DFT results

We ran PBE0 on hexagonal K$_3$Bi (P6$_3$/mmc) and found that its theoretical lowest direct band-gap energy E$_{dir}$ is 1.078 eV. We ran DFT (PBE) on Al1 Ni1 (P2$_1$3) and found that its a is 4.626 Å, its crystal density is 5.747 g/cm^3, its mean NN distance is 2.415 Å and its shortest Ni nearest-neighbor distance is 2.415 Å. As measured, Al1 Ni1 (Pm-3m) has a density of 5.86 g/cm³. When Ge1 O8 Ti3 (P3m1) ((11-20)-plane biaxial strain: -1%) is calculated with GFN1-xTB (tight binding) (remark: doubtful: the cells may differ in a second way, such as a distortion that only some of them made, so their differences needn't come from the stated change), the theoretical E$_g$ is 3.19 eV. We ran DFT (PBE) on Cu2 Ga1 In1 Pd2 (P-6m2) and found that its electronic DOS g(E$_F$) is 0.373 states/eV per atom. We ran rev-vdW-DF2 on brucite MgH$_2$O$_2$ ([0001]–[1-100] shear strain: +4.5%) (remark: doubtful) and found that its minimum optical phonon frequency ω$_{min}$ at the Γ point (imaginary modes negative) is 209.5 cm⁻¹. When ordered Ga$_{1.5}$Al$_{0.5}$O$_3$ (R3) ((0001)-plane biaxial strain: +2%) is calculated with GW (G0W0 from PBE), the theoretical lowest direct band-gap energy E$_{dir}$ is 4.496 eV. In experiments on Ga1.5Al0.5O3 (alloy, monoclinic beta, C2/m), the band gap is 5.15 eV (film, XPS energy loss onset). We ran r2SCAN meta-GGA on cubic Rb2SiF6 (Fm-3m) (-0.5% uniaxial strain along [001]) and found that its energy difference ΔE with respect to the unstrained lattice is 0.034 meV/atom and its applied uniaxial stress (σ > 0 for tension) is -0.118 GPa. When Ga1 Ir1 Li2 (F-43m) is calculated with MS2, the average DOS within approximately ±0.2 eV of the Fermi level is 0.288 states/eV per atom and the mean magnitude of the group velocity on the Fermi surface is 8.340 10⁵ m/s. When Pb1 Si9 (R3m) is calculated with DFT (PBE), the V/N is 22.1 Å3/atom. When C3 In3 Sc1 (P6$_3$/mmc) is calculated with DFT (PBE), the bulk modulus B$_0$ is 112 GPa. When ordered Mg$_{0.25}$Cd$_{0.75}$S (P3m1) is calculated with MACE-MPA-0 (machine-learned potential), the G$_{Hill}$ is 14.63 GPa, the VRH-averaged elastic modulus E is 40.05 GPa, the C$_{11}$ is 72.07 GPa, the C$_{12}$ is 46.25 GPa, the C$_{13}$ is 34.96 GPa and the C$_{33}$ is 82.00 GPa. We ran DFT (PBE) on O9 Pb3 Ti2 Zr1 (Pmm2) ((001)-plane biaxial strain: +1.6%) and found that its V/N is 14.2 Å3/atom. We ran PBE+D3(BJ) on Cl4 Zr1 (C2/c) and found that its formation energy per atom is -1.94 eV atom⁻¹. In experiments on Cl4 Zr1 (monoclinic, P2/c), the formation enthalpy is -979.8 kJ/mol (298 K). When ordered Hf$_{0.5}$Zr$_{0.5}$O$_2$ (Pmmn) ((001)-plane biaxial strain: -1%) is calculated with HSE06@PBE, the theoretical lowest direct band-gap energy E$_{dir}$ is 6.358 eV. We ran rigid-ion Morse (force field) on ordered Sn$_{0.5}$Si$_{0.5}$O$_2$ (P2$_1$) ((100)-plane biaxial strain: +1.6%) and found that its average in-plane stress (tensile positive) is 0.303 GPa. We ran PBEsol+SOC on Ag1 Pt1 Sn2 (P-3m1) (fixed PtCuSn$_2$ cell) and found that its average DOS within approximately ±0.2 eV of the Fermi level is 0.413 states/eV per atom and its mean magnitude of the group velocity on the Fermi surface is 8.144 10⁵ m/s. When ordered Ge$_{0.5}$Si$_{0.5}$C (P-6m2) (P-6m2-ordered, unlike-pair fraction 50%) is calculated with DFT-LDA (remark: doubtful: it includes the strain energy of another functional's geometry), the formation energy per atom is 0.63 eV atom⁻¹. We ran DFT (PBEsol) on Fe2 Ni3 Pt3 (Pmm2) ((001)-plane biaxial strain: +1.6%) and found that its spin polarization near the Fermi level is -54.08 %, its largest on-site spin moment is 3.088 μ_B, its energy difference ΔE with respect to the unstrained lattice is 6.762 meV/atom and its average in-plane stress (tensile positive) is 5.869 GPa. We ran DFT (PBE) on Ag1 Er1 O1 S1 (I-4m2) and found that its formation energy per atom is -1.43 eV atom⁻¹. We ran MACE-MPA-0+D3(BJ) (machine-learned potential) on Ba2 O6 Sn1 Zr1 (P4/mmm) ((110)-plane biaxial strain: +2.4%) and found that its V/N is 15.3 Å3/atom. We ran Tersoff (force field) on low cristobalite (SiO$_2$) (-1% uniaxial deformation along [001]) and found that its V/N is 15.2 Å3/atom. Experiment gives unstrained SiO2 (P41212) a volume of 14.36 Å³/atom (301 K, diffraction). We ran PET-OMat-S (machine-learned potential) on PdAuAg6In4 (Cm) and found that its minimum optical phonon frequency ω$_{min}$ at the Γ point (imaginary modes negative) is 41.76 cm⁻¹. We ran MACE-MPA-0 (machine-learned potential) on TlInBi2 (P4/mmm) and found that its minimum optical phonon frequency ω$_{min}$ at the Γ point (imaginary modes negative) is 34.50 cm⁻¹. When AuSbS2 (P4mm) (+2.4% uniaxial strain along [110], other dimensions held) is calculated with PBE+D3(BJ), the minimum optical phonon frequency ω$_{min}$ at the Γ point (imaginary modes negative) is 56.44 cm⁻¹.